We ran HSE06 hybrid DFT on SrAl2SiO3N2 [P212121] and found that its ΔE_f is -2.41 eV atom⁻¹.

When Be16InGe15As32 [P-4] is calculated with r²SCANh, the ΔE_f is -0.25 eV atom⁻¹.

When Ba(BrO3)2·H2O [C2/c] is calculated with r²SCAN+rVV10, the ΔE_f is -0.87 eV atom⁻¹. Measurements on Ba(BrO3)2·H2O (C2/c) find a formation enthalpy of -1050 kJ/mol for BaH2Br2O7 (compiled standard thermodynamic table).

When MgGe2B2O8 [P-1] is calculated with r²SCAN+rVV10, the ΔE_f is -2.21 eV atom⁻¹.